First-principles data

With r²SCAN+rVV10, we obtain for MgScSbO$_{5}$ in C2/c, #15 a calculated band-gap energy of 3.26 eV.
Calculations on Cd$_{2}$Sc$_{2}$O$_{5}$ in Cmcm, #63 with r²SCAN yield a calculated band-gap energy of 2.88 eV.
Calculations on RbRaAs in Pnma with r²SCAN yield a calculated band-gap energy of 0.92 eV.
Calculations on BaFeN in Cmcm, #63 with r²SCAN yield a calculated band-gap energy of 0.11 eV.
With r²SCAN, we obtain for NbGe$_{6}$ in P-1, #2 a calculated band-gap energy of 0.00 eV.
Calculations on MoB$_{2}$O$_{6}$ in Pmn2$_{1}$, #31 with HSE06 yield a calculated band-gap energy of 4.11 eV.
With HSE06, we obtain for MoSiC$_{2}$ in P6$_{3}$mc, #186 a calculated band-gap energy of 0.48 eV.
Calculations on WNF in P-3, #147 with r²SCAN yield a calculated band-gap energy of 0.00 eV.
Calculations on GeSeS$_{2}$ in P-1, #2 with r²SCAN yield a calculated band-gap energy of 1.85 eV.
Calculations on NbO(PO4) in P4/n with r²SCAN yield a calculated band-gap energy of 3.81 eV.
Calculations on NaHf$_{2}$O$_{3}$(BO$_{3}$) in Pc, #7 with r²SCAN yield a calculated band-gap energy of 4.85 eV.
Calculations on ThVB$_{4}$ in Cmmm, #65 with HSE06 yield a calculated band-gap energy of 0.00 eV.
Calculations on BaSiF$_{6}$ in F-43m, #216 with HSE06 yield a calculated band-gap energy of 10.09 eV.
With HSE06, we obtain for Li$_{3}$MnBiTe in R-3m, #166 a calculated band-gap energy of 1.38 eV.
With r²SCAN, we obtain for MnSiN$_{2}$ in Pna2$_{1}$, #33 a calculated band-gap energy of 2.48 eV. In experiments on MnSiN2 (Pna21), the band gap is 3.5 eV (powder, diffuse reflectance).
With HSEsol, we obtain for BaMg$_{2}$P$_{2}$ in I4/mmm, #139 a calculated band-gap energy of 1.15 eV.
With r²SCAN, we obtain for Nb$_{33}$B$_{6}$N$_{14}$ in P321, #150 a calculated band-gap energy of 0.00 eV.
With HSE06, we obtain for K$_{2}$Na$_{2}$VMo$_{3}$O$_{12}$ in Fmmm, #69 a calculated band-gap energy of 0.00 eV.
With r²SCAN, we obtain for BaNi$_{2}$Fe$_{2}$N$_{4}$ in P4/nbm, #125 a calculated band-gap energy of 0.00 eV.
With HSE06, we obtain for SrV3NSe4 in P2/m a calculated band-gap energy of 0.73 eV.
With HSE06, we obtain for Na3MoO4F in Pnma a calculated band-gap energy of 6.20 eV.
With DD-RSH-CAM with spin-orbit coupling, we obtain for Bi$_{2}$O$_{3}$ in R-3c, #167 a calculated band-gap energy of 3.52 eV. In experiments on Bi2O3 (P21/c), the band gap is 2.8 eV (approximate).
Calculations on Co$_{2}$NbSn in I4/mmm, #139 with PBEsol yield a calculated band-gap energy of 0.00 eV.
With HSE06, we obtain for GaAlTeSe$_{2}$ in Cc, #9 a calculated band-gap energy of 1.82 eV.
Calculations on CaLaThB3N6 in P-1 with HSE06 yield a calculated band-gap energy of 3.45 eV.
Calculations on BaCu$_{4}$N$_{2}$ in P-1, #2 with r²SCAN yield a calculated band-gap energy of 0.00 eV.
Calculations on HfTi$_{7}$ in P6$_{3}$/mmc, #194 with r²SCAN yield a calculated band-gap energy of 0.00 eV.
With r²SCAN+rVV10, we obtain for Bi$_{3}$InTe$_{6}$ in C2/m, #12 (remark: without spin-orbit coupling) a calculated band-gap energy of 0.17 eV.
Calculations on HgSnBi$_{2}$ in R-3m, #166 with HSE06 yield a calculated band-gap energy of 0.00 eV.
Calculations on Y2ZnNiSe5 in Cm with r²SCAN+rVV10 yield a calculated band-gap energy of 0.00 eV.
Calculations on CrRuF$_{8}$ in P-1, #2 with r²SCAN+U+rVV10 yield a calculated band-gap energy of 0.00 eV.
Calculations on Li$_{2}$NiFe$_{2}$O$_{5}$ in C2/c, #15 with r²SCAN+U yield a calculated band-gap energy of 2.36 eV.